DFT results

Task: estimate the r²SCAN result for beta1-NiZn in P4/mmm.
Answer: Im ε_inter at ħω = 3 eV 5.6 and Im ε_inter at ħω = 5 eV 6.7

Task: estimate the r²SCAN result for intermetallic Ir₂CrGa in P4/mmm.
Answer: V_zz at the Cr nucleus -1.20 ×10²¹ V/m², EFG asymmetry parameter η at the Cr site 0.00, absolute value of the nuclear quadrupole coupling constant of chromium 4.35 MHz, position of the highest-frequency peak in the chromium NQR spectrum 2.17 MHz, V_zz at the Ga nucleus -3.20 ×10²¹ V/m² and EFG asymmetry parameter η at the Ga site 0.00

Q: What does r2SCAN + SOC give for VTlTeO₆ in P312?
A: The spin-splitting energy ΔE (VB) is 0.00 meV and the SOC-induced conduction-band spin splitting is 0.00 meV.

Task: estimate the r2SCAN+rVV10 result for KAuBrCl2 in C2/m.
Answer: conduction-band effective mass along c 0.30 m_e and m_e*[010] 0.61 m_e

Task: estimate the r2SCAN+U result for the lithium indium vanadium fluoride Li₂InVF₆ in P1.
Answer: T_C 0.18 K, magnetic transition temperature from mean-field theory (MFT) 0.29 K, Θ_CW 0.29 K, width of the magnon spectrum 0.18 meV, spin wave stiffness D 0.21 meV Å² and A_ex 0.00 pJ/m

Q: What does r2SCAN+rVV10 shifted to the HSE06 gap give for C17H19ClO in P-1?
A: The principal index of refraction at λ = 589 nm with vibration direction 7° from c is 1.71, the refractive index for 589 nm light polarised at an angle of 24° to the b-axis is 1.75 and the refractive index at 589 nm in a direction 42° from the a axis is 1.85.

Task: estimate the r²SCAN result for the lanthanum palladium platinum silicide LaPdPt₂Si₂ in P3̄m1.
Answer: elastic constant C11 250 GPa, elastic constant C12 135 GPa, elastic constant C13 100 GPa, elastic constant C33 185 GPa, elastic constant C44 54.8 GPa and elastic constant C14 26.8 GPa

Task: estimate the r²SCAN result for the bismuth niobium oxide Bi₅Nb₂O₁₂ in C2/m.
Answer: slope of ln(magnetic moment) vs. ln(volume) 0.08 and modulus of hydrostatic compression 96.5 GPa

Q: What does r²SCAN give for the neodymium palladium oxide NdPd₂O₄ in I4₁/a?
A: The CIE L* is 52, the CIELAB a* (+ red, − green) is -3, the color parameter b* is -13 and the CIELAB chroma C* is 13.

Q: What does r2SCAN+U+rVV10 give for Rb3Cr2SnBr9 in P-3m1?
A: The electron occupation of the 5p subshell per tin atom is 1.6, the electron occupation of the 4p subshell per bromine atom is 5.5 and the DOS-weighted average of E − E_F over occupied Br 4p states is -3.53 eV.

Q: What does r²SCAN give for the lithium praseodymium germanide Li₄Pr₃Ge₄ in Immm?
A: The volume-normalized absorption cross section of a small nanosphere in water (400–700 nm) is 14 μm²/μm³ and the volume-normalized absorption cross section of a small nanosphere in water (700–1350 nm) is 5.8 μm²/μm³.

Q: What does r²SCAN give for the yttrium gallium telluride Y₄Ga₂Te in I4̄2d?
A: The ⟨q_Bader⟩(Y) is 1.51 e, the ⟨q_Bader⟩(Ga) is -2.21 e and the ⟨q_Bader⟩(Te) is -1.62 e.

Q: What does r2SCAN shifted to the HSE06 gap give for the calcium gadolinium oxide Ca₃Gd₄O₉ in R3?
A: The direct absorption edge (α = 1 μm⁻¹) is 5.34 eV, the calculated absorption onset relative to the band gap is 0.13 eV, the direct absorption edge (α = 10 μm⁻¹) is 6.01 eV, the direct absorption coefficient at 589 nm is 0.00 per μm and the ideal solar cell efficiency η (thickness L = 0.5 μm, direct absorption) is 0.0 %.

Task: estimate the r²SCAN result for Hf2MnGe2 in C2/m.
Answer: worst-axis ρ_0λ 47.3 ×10⁻¹⁶ Ω m²

Measurements on C4H4BaO6 (P21/c) find a volume of 10.17 Å³/atom (298 K, diffraction).
Q: What does r2SCAN+rVV10 give for C₄H₄BaO₆ in P2₁/c?
A: The volume is 9.9 Å³ per atom.

Q: What does r²SCAN give for intermetallic La₂Ag₃Al₅ in Ibam?
A: The bulk modulus is 81 GPa.